Computed values

Compound	Symmetry	Functional	Result	expt.
Rb3NaTi2Cl9	Cm	HSE06	sizes of the largest moments within atomic spheres (Ti) 1.47 μB	-
Li3CoFeO5	C2/m	HSE06	sizes of the largest moments within atomic spheres (Fe) 3.33 μB; sizes of the largest moments within atomic spheres (O) 0.20 μB	-
K2Cu2NiF6	C2/m	HSE06	sizes of the largest moments within atomic spheres (Ni) 1.76 μB	-
Bi2NiZrO6	P2_1/c	HSE06	sizes of the largest moments within atomic spheres (Ni) 1.73 μB	-
CrSiF6·4H2O	P2_1/c	HSE06	sizes of the largest moments within atomic spheres (Cr) 3.19 μB	-
NaAgIrCl6	P-31c	HSE06	sizes of the largest moments within atomic spheres (Ir) 0.61 μB	-
Ca3Cr3(PO4)4	P-1	HSE06	sizes of the largest moments within atomic spheres (Cr) 3.12 μB	-
BaPd2F8	C2/m	HSE06	sizes of the largest moments within atomic spheres (Pd) 0.61 μB	-
Li2TiV3O8	R-3m	HSE06	sizes of the largest moments within atomic spheres (V) 1.44 μB	-
NiRe2O8	C2/m	HSE06	sizes of the largest moments within atomic spheres (Ni) 1.74 μB	-
BaCoO3	C2	HSE06	sizes of the largest moments within atomic spheres (Co) 1.00 μB; sizes of the largest moments within atomic spheres (O) 0.12 μB	BaCoO3 (P63/mmc): ordered moment 0.53 μB (for Co, by neutron diffraction, on a powder)
NaNiCl4	P-1	HSE06	sizes of the largest moments within atomic spheres (Ni) 1.12 μB; sizes of the largest moments within atomic spheres (Cl) 0.10 μB	-